Simulation summary

formula & space group & experiment & functional & result \\
\hline
TiPo & P6$_{3}$/mmc & - & PBEsol+SOC & avg. Fermi velocity v$_{F}$ 1.212 10⁵ m/s \\
RuSi & P4/nmm & RuSi (P213): band gap = 0.31 eV (activated resistivity) & HSE06 & computed band gap 0.00 eV \\
SrS3 & Aea2 & - & HSE06 & computed band gap 2.20 eV \\
NbS & Fm$\bar{3}$m & NbS (P-6m2): volume = 15.55 Å³/atom (diffraction) & GFN1-xTB (tight binding) & V/N 17.7 Å³ per atom \\